rock salt gallium nitride [Fm3̄m, no. 225] was studied in GGA-PBE, where its density equals 7.152 g cm⁻³, its average nearest-neighbor distance ⟨dNN⟩ equals 2.134 Å, its cell length a equals 4.268 Å and its minimum pair distance r_min around Ga sites equals 2.134 Å. As measured, GaN (wurtzite, P63mc) has a density of 6.09 g/cm³ (300 K). BaSb₂Cr₂O₈ [R3̄, no. 148] was studied in r2SCAN meta-GGA, where its maximum local spin moment equals 2.870 μB. quartz (silica) [P3₂21, no. 154] was studied in rSCAN, where its cell volume per atom equals 12.6 A^3/atom. In experiments on it, the volume is 12.58 Å³/atom (diffraction). Within PET-OMAD-S (machine-learned potential), Na₄SnS₄ (sodium tetrathiostannate) [P4̄2₁c, no. 114] (uniaxial strain ∥ [110]: -2%) is found to have a cell volume per atom of 23.2 A^3/atom. CuZr [Pm-3m] (-1% biaxial strain in the (111) plane) was studied in EAM (force field), where its cell volume per atom equals 16.5 A^3/atom. Within GGA-PBEsol, Cd₄HgS₅ [P3m1, no. 156] is found to have a formation enthalpy of -0.53 eV per atom. Cu₂InGaO₄ [P3̄m1, no. 164] was studied in r2SCAN meta-GGA, where its density equals 6.356 g cm⁻³, its average nearest-neighbor distance ⟨dNN⟩ equals 1.902 Å, its cell length a equals 3.132 Å, its c-axis length equals 11.55 Å and its average Ga-site bond length (6 nearest neighbors) equals 2.043 Å. Within GGA-PBEsol, B2 YCu (with the lattice vectors of YZn) is found to have a computed bandgap energy of 0.00 eV. Experimentally, unstrained YCu (B2 (CsCl type), Pm-3m) has a band gap of 0 eV (a metal, no gap). Within DFT-LDA, SnGe₂SeTe₂ [P3m1, no. 156] is found to have a cell volume per atom of 25.4 A^3/atom. Li₂Ag₄ZnPb [R3̄m, no. 166] (under biaxial strain of -2.4% in the (0001) plane) was studied in GGA-PBE, where its density of electronic states g(E) within roughly 0.2 eV on either side of the Fermi level equals 0.284 states/eV per atom, its energy relative to the unstrained structure equals 8.104 meV/atom and its half-trace of the in-plane stress tensor (compression negative) equals -2.818 GPa. chalcopyrite silver aluminium selenide [I4̄2d, no. 122] was studied in GGA-PBEsol, where its bulk elastic modulus equals 62 GPa. Within MACE-MPA-0 (machine-learned potential), GaAl₂Sb₃ [Imm2, no. 44] (uniaxial strain ∥ [010]: +2.25%) is found to have a cell volume per atom of 30.2 A^3/atom. Within GFN1-xTB (tight binding), In₅PAs₄ [I4̄, no. 82] (under biaxial strain of -1% in the (001) plane) is found to have an energy relative to the unstrained structure of 0.849 meV/atom and a half-trace of the in-plane stress tensor (compression negative) of -0.506 GPa. Within r2SCAN meta-GGA, PbGeO2 [Cm] (on the lattice of SnGeO2) is found to have a hole conductivity effective mass (directional harmonic mean) of 1.937 m_0. Within GGA-PBEsol, CoPd [P3m1, no. 156] (treated as non-magnetic) is found to have a density of electronic states g(E) within roughly 0.2 eV on either side of the Fermi level of 2.667 states/eV per atom and a total energy with respect to the ferromagnetically initialised solution of 324.7 meV per Co atom. Within rVV10, rock salt thorium monosulfide is found to have a density of electronic states g(E) within roughly 0.2 eV on either side of the Fermi level of 0.665 states/eV per atom, an average Fermi velocity of 5.756 10⁵ m/s, a G_Hill of 33.35 GPa, a Young's modulus (Voigt–Reuss–Hill average) of 91.20 GPa, an elastic stiffness coefficient c11 of 280.9 GPa and an elastic stiffness coefficient c12 of 31.26 GPa.